Calculated properties

cubic strontium zinc tungstate in Fm-3m, No. 225, under an applied pressure of 2 GPa
functional: PBE
remark: without LO-TO splitting
highest optical phonon frequency at Γ: 846 1/cm
experiment: Sr2ZnWO6 (P21/c) at ambient pressure: highest zone-centre phonon = 855 cm⁻¹ (powder, Raman)

tetragonal InScN₂ in P4/mmm, No. 123
functional: r2SCAN
CBM effective mass: 0.13 m_e

orthorhombic MoTiSi₂ in Pmm2, No. 25, biaxially strained by +0.75% in the (001) plane
functional: MACE-MPA-0 (machine-learned potential)
remark: doubtful: it relaxed to a cell whose proportions differ from the given one's by over 8%
strain energy: 1.581 meV/atom
half-trace of the in-plane stress tensor (compression negative): 2.305 GPa

hexagonal VTaN₂ in P-6, No. 174, biaxially strained by -1% in the (0001) plane
functional: PBE
lattice constant a: 5.039 Å
lattice constant c: 5.712 Å
density ρ: 10.31 g/cm^3
average nearest-neighbor distance: 1.980 Å
shortest V–neighbor distance in the first coordination shell: 1.905 Å
longest V–X distance (X = first-shell neighbor): 2.101 Å

MgLu2O4 in I4/mmm
functional: PBEsol
lattice constant a: 3.731 Å
lattice constant c: 11.49 Å
density ρ: 9.102 g/cm^3
average nearest-neighbor distance: 1.996 Å

wurtzite aluminium antimonide
functional: LDA
mean atomic volume: 28.4 Å³/atom
experiment: AlSb (F-43m): volume = 28.86 Å³/atom (diffraction)

Cu3S2Se in P-6m2
functional: PBEsol
lattice constant a: 3.791 Å
lattice constant c: 16.55 Å
density ρ: 5.381 g/cm^3
average nearest-neighbor distance: 2.237 Å
shortest S–neighbor distance in the first coordination shell: 2.189 Å
longest S–X distance (X = first-shell neighbor): 2.310 Å

rhombohedral PtCrRb₄F₁₂ in R-3m, No. 166
functional: PET-OMat-S (machine-learned potential)
remark: without LO-TO splitting
highest optical phonon frequency at Γ: 618 1/cm

tetragonal Ca₄P₂O in I4/mmm, No. 139, under biaxial strain of +2.25% in the (110) plane, other dimensions fixed
functional: PBE
CBM effective mass: 0.29 m_e

cubic LaLi₃ in Pm-3m, No. 221
functional: PET-OMat-S (machine-learned potential)
mean atomic volume: 27.0 Å³/atom

MgO in P42/mnm
functional: rigid-ion Morse (force field)
mean atomic volume: 12.6 Å³/atom
experiment: MgO (Fm-3m): volume = 9.35 Å³/atom (300 K, diffraction)

orthorhombic NbScSi₂ in Pmc2₁, No. 26, biaxially strained by -1.5% in the (001) plane
functional: PBE
lattice constant a: 3.674 Å
unit cell dimension b: 5.106 Å
lattice constant c: 6.878 Å
density ρ: 4.995 g/cm^3
average nearest-neighbor distance: 2.525 Å
shortest Si–neighbor distance in the first coordination shell: 2.404 Å

Y2TaNbO8 in C2, -1.5% biaxial strain in the (100) plane
functional: MACE-MPA-0 (machine-learned potential)
strain energy: 4.804 meV/atom
half-trace of the in-plane stress tensor (compression negative): -4.176 GPa

CaF2-type cobalt disilicide
functional: PET-MAD-S 1.6 (machine-learned potential)
Voigt–Reuss–Hill shear modulus: 62.19 GPa
E_VRH: 165.7 GPa
C11: 219.8 GPa
C12: 137.4 GPa
C44: 81.97 GPa
ν_VRH: 0.332
experiment: Young's modulus = 160 GPa, C11 = 225 GPa (single crystal, 298 K, ultrasonic), C12 = 138 GPa (single crystal, 298 K, ultrasonic), C44 = 84 GPa (single crystal, 298 K, ultrasonic)

Ni in Fm-3m, +2.4% biaxial strain in the (111) plane, other dimensions held
functional: PBE
magnetization M: 0.62 μB/atom
experiment: unstrained Ni (Fm-3m): saturation moment per atom = 0.606 μB (extrapolated to 0 K)

SnSi3O8 in P2/m, +1.5% uniaxial strain along [001], other dimensions held
functional: PBEsol
average nearest-neighbor distance: 1.825 Å
shortest Sn–neighbor distance in the first coordination shell: 1.995 Å
longest Sn–X distance (X = first-shell neighbor): 2.101 Å